r²SCAN run on Cs3Y(PO4)2 in P21 finished: calculated E_g^dir = 5.29 eV
HSE06 run on Tl3NdSb2Se6 in C2/m (remark: 4f levels left out) finished: calculated E_g^dir = 1.33 eV, calculated E_gap with SO coupling = 0.99 eV, calculated direct band gap with SOC = 1.19 eV
HSE06 run on NpCm2O6 in P-3m1 finished: calculated E_g^dir = 1.98 eV
HSE06 run on LaCeTi2O6 in Pmn21 finished: calculated E_g^dir = 1.60 eV
GW (G₀W₀@r2SCAN) run on palmierite-type strontium orthovanadate finished: calculated E_g^dir = 6.33 eV, QP weight at the VBM = 0.76, spectral weight of the quasiparticle peak at the CBM = 0.76, calculated E_gap with SO coupling = 6.15 eV, calculated direct band gap with SOC = 6.33 eV [experiment: band gap 3.45 eV (powder, 295 K, UV-visible diffuse reflectance), optical gap 3.75 eV (powder, diffuse reflectance edge)]
HSE06 run on KBCF6 in P21/c finished: calculated E_g^dir = 9.23 eV, calculated E_gap with SO coupling = 9.19 eV
HSE06 run on AgCu(SeO4)2 in P-1 finished: calculated E_g^dir = 2.07 eV
r2SCAN+rVV10 run on Ca5As4 in Cmce finished: calculated E_g^dir = 0.90 eV
HSE06 run on Ba4NiRe2O12 in R-3m finished: calculated E_g^dir = 3.39 eV, calculated E_gap with SO coupling = 3.35 eV
HSE06 run on TbBiBr6 in C2 (remark: 4f levels left out) finished: calculated E_g^dir = 4.44 eV
HSE06 run on CuMnBr3 in P21/m finished: calculated E_g^dir = 3.30 eV
HSE06 run on FeCr2SeS3 in Imm2 finished: calculated E_g^dir = 1.82 eV
HSE06 run on Ca4DyO(BO3)3 in Cm (remark: 4f levels left out) finished: calculated E_g^dir = 6.23 eV
HSE06 run on Na3Y2ScSe6 in C2/m finished: calculated E_g^dir = 3.05 eV, calculated E_gap with SO coupling = 2.34 eV, calculated direct band gap with SOC = 3.01 eV
HSE06 run on C16H14Cu2I2S2 in P-1 finished: calculated E_g^dir = 3.74 eV, calculated E_gap with SO coupling = 3.56 eV, calculated direct band gap with SOC = 3.61 eV
HSE06 run on MgNiF5 in C2/c finished: calculated E_g^dir = 3.55 eV
HSE06 run on BiInS in Pnma finished: calculated E_g^dir = 1.29 eV, calculated E_gap with SO coupling = 0.56 eV, calculated direct band gap with SOC = 0.71 eV
HSE06 run on Ba5P4 in Cmce finished: calculated E_g^dir = 1.75 eV, calculated E_gap with SO coupling = 1.52 eV
HSE06 run on Ca6AsP2N in P21/c finished: calculated E_g^dir = 1.84 eV, calculated E_gap with SO coupling = 1.83 eV
HSE06 run on TeSe4 in Cc finished: calculated E_g^dir = 1.31 eV, calculated E_gap with SO coupling = 1.11 eV, calculated direct band gap with SOC = 1.15 eV [experiment: Te0.2Se0.8 (alloy, P3121): band gap 1.53 eV (film, transmittance and reflectance)]
GW (G₀W₀@r2SCAN) run on PdB2S4O16 in P-1 finished: calculated E_g^dir = 4.82 eV, QP weight at the VBM = 0.78, spectral weight of the quasiparticle peak at the CBM = 0.78, calculated E_gap with SO coupling = 4.79 eV, calculated direct band gap with SOC = 4.79 eV
r²SCAN run on AgCu2VSe4 in P-42m finished: calculated E_g^dir = 1.23 eV
HSE06 run on Rb3K2CuSb2 in R-3m finished: calculated E_g^dir = 1.78 eV, calculated E_gap with SO coupling = 1.38 eV, calculated direct band gap with SOC = 1.63 eV
r2SCAN+U run on Co2Fe3Nb(PO4)6 in R3 finished: calculated E_g^dir = 2.91 eV